Q: What does DFT-LDA give for mercury indium selenide [I-4]?
A: The formation energy per atom is -0.42 eV per atom.

Q: What does GGA-PBEsol give for A15 V3Sn [Pm-3n]?
A: The magnetic moment is 0.00 μ_B/atom.

Q: What does r2SCANh give for cesium manganese tribromide [P6_3/mmc] (remark: in its own antiferromagnetic order)?
A: The magnetic moment is 0.00 μ_B/atom.

Task: estimate the optB86b-vdW result for GdPt2 [Fd-3m] (remark: in its own antiferromagnetic order).
Answer: magnetic moment 0.00 μ_B/atom
As measured, it has a net moment of 2.33 μB/atom (roughly, by magnetic measurements).

Q: What does r2SCAN+rVV10 give for CsPbI2Br [Pnma]?
A: The cell volume per atom is 44.4 Å³ per atom.
Experiment gives CsPbI2Br (P21/m) a volume of 48.16 Å³/atom (295 K, diffraction).

Q: What does r²SCAN give for LaRhO3 [Pnma]?
A: The cell volume per atom is 12.5 Å³ per atom.
In experiments on LaRhO3 (Pnma), the volume is 12.43 Å³/atom (294 K, diffraction).

Task: estimate the RPBE result for alpha-MoSi2 [I4/mmm].
Answer: stiffness matrix element C33 481 GPa, stiffness matrix element C44 190 GPa and stiffness matrix element C66 183 GPa
Experiment gives it a C33 of 514.5 GPa, a C44 of 204.2 GPa and a C66 of 200 GPa (C11b, single crystal, 0 K values).

Task: estimate the r2SCANh result for ZnCo2O4 [Fd-3m] (remark: without LO-TO splitting).
Answer: maximum zone-center phonon frequency (no LO-TO splitting) 748 1/cm
As measured, ZnCo2O4 (spinel, Fd-3m) has a highest zone-centre phonon of 686.31 cm⁻¹ (A1g, highest Raman mode, cation-disordered electrodeposited film, Raman spectroscopy).